Calculated properties

Q: What does PET-OMAD-S (machine-learned potential) give for BaMg2Sb2 (space group C2/m)?
A: The bulk modulus is 37 GPa.

Q: What does PET-OMAD-S (machine-learned potential) give for GaBP2 (space group P-4m2, no. 115)?
A: The bulk modulus is 115 GPa.

In experiments on MgSe (Fm-3m), the bulk modulus is 62.8 GPa (powder, energy-dispersive X-ray diffraction under pressure).
Task: estimate the PET-OMAD-S (machine-learned potential) result for magnesium selenide (space group Cmc2_1, no. 36).
Answer: bulk modulus 49 GPa

Task: estimate the DFT-PBEsol result for trichromium silicide (space group Pm-3n, no. 223).
Answer: bulk modulus 269 GPa

Task: estimate the PET-OMAD-S (machine-learned potential) result for A15 Mo3Ga (space group Pm-3n, no. 223).
Answer: bulk modulus 231 GPa

Q: What does GFN1-xTB (tight binding) give for InGaAlP3 (space group Imm2, no. 44)?
A: The bulk modulus is 72 GPa.

Experiment gives LaC2 (I4/mmm) a bulk modulus of 76.3 GPa (tetragonal CaC2-type, 300 K, synchrotron powder XRD in diamond anvil cell).
Task: estimate the PET-OMat-S (machine-learned potential) result for CaC2-type lanthanum carbide.
Answer: bulk modulus 90 GPa

Q: What does DFT-PBEsol give for TaSiC2 (space group P-4m2, no. 115)?
A: The bulk modulus is 205 GPa.

Task: estimate the PET-OMAD-S (machine-learned potential) result for RuIr (space group P-6m2, no. 187).
Answer: bulk modulus 353 GPa

Q: What does DFT-PBEsol give for InPd2Sb (space group P-6m2, no. 187)?
A: The bulk modulus is 120 GPa.

Q: What does DFT-PBEsol give for TiTaW2 (space group Cmm2, no. 35)?
A: The bulk modulus is 224 GPa.

Task: estimate the PET-OMAD-S (machine-learned potential) result for ScGaN2 (space group P3m1) (on the lattice of ScInN2).
Answer: bulk modulus 80 GPa

Q: What does DFT-PBEsol give for AuInSb (space group P4/nmm, no. 129)?
A: The bulk modulus is 79 GPa.

Task: estimate the DFT-PBEsol result for KNa3Br4 (space group Pm-3m).
Answer: bulk modulus 19 GPa

Task: estimate the DFT (LDA) result for CsNa3Cl4 (space group Pm-3m, no. 221).
Answer: bulk modulus 24 GPa

Experimentally, BaS (Fm-3m) has a bulk modulus of 55.1 GPa (powder, isothermal, pressure derivative assumed 5.5, static compression).
Task: estimate the DFT-PBEsol result for rock-salt barium sulphide (space group Fm-3m, no. 225) ((001) biaxial strain, ε = -1%).
Answer: bulk modulus 50 GPa

Task: estimate the DFT-PBEsol result for InAlP2 (space group P3m1, no. 156) ((0001) biaxial strain, ε = -0.8%).
Answer: bulk modulus 79 GPa

Q: What does DFT (LDA) give for HgBeS2 (space group R3m, no. 160)?
A: The bulk modulus is 76 GPa.

Q: What does PET-OMAD-S (machine-learned potential) give for Ga3AlP4 (space group R3m, no. 160)?
A: The bulk modulus is 80 GPa.

Q: What does DFT-r2SCAN give for B2 CaCd (space group Pm-3m, no. 221)?
A: The bulk modulus is 35 GPa.

In the lab, PbSe (Fm-3m) shows a bulk modulus of 54 GPa (clausthalite).
Q: What does DFT-PBEsol give for clausthalite (lead(II) selenide)?
A: The bulk modulus is 54 GPa.

Task: estimate the DFT-PBEsol result for TiCuAl2 (space group P-6m2, no. 187).
Answer: bulk modulus 118 GPa

Task: estimate the DFT-PBEsol result for Li2AuIn (space group F-43m).
Answer: bulk modulus 63 GPa

Q: What does DFT-PBEsol give for nickeline (nickel monoarsenide) (space group P6_3/mmc, no. 194) (at 2 GPa)?
A: The bulk modulus is 164 GPa.

Task: estimate the PET-OMAD-S (machine-learned potential) result for LaGa2 (space group P6/mmm).
Answer: bulk modulus 67 GPa

Q: What does DFT-PBEsol give for dipalladium silicide (space group Fm-3m, no. 225)?
A: The bulk modulus is 182 GPa.

In the lab, AlN (P63mc) shows a bulk modulus of 200 GPa (polycrystal, ultrasonic).
Task: estimate the PET-OMAD-S (machine-learned potential) result for zinc-blende aluminium nitride.
Answer: bulk modulus 194 GPa

Q: What does DFT-r2SCAN give for Ta2Mo3 (space group R-3m)?
A: The bulk modulus is 247 GPa.

Experimentally, CsI (Pm-3m) has a bulk modulus of 12.4 GPa (single crystal, 295 K, from single-crystal elastic constants).
Q: What does DFT (LDA) give for caesium iodide (space group Fm-3m, no. 225)?
A: The bulk modulus is 13 GPa.

Task: estimate the DFT-PBEsol result for AlB2-type NbB2 (space group P6/mmm) (at 4 GPa).
Answer: bulk modulus 319 GPa

Experiment gives SnO2 (P42/mnm) a bulk modulus of 203 GPa (polycrystal, ultrasonic).
Task: estimate the DFT-PBEsol result for rutile SnO2 (space group P42/mnm).
Answer: bulk modulus 192 GPa

Task: estimate the DFT-PBEsol result for HfTaC2 (space group P4/mmm, no. 123) (periodic 1/1 multilayer).
Answer: bulk modulus 297 GPa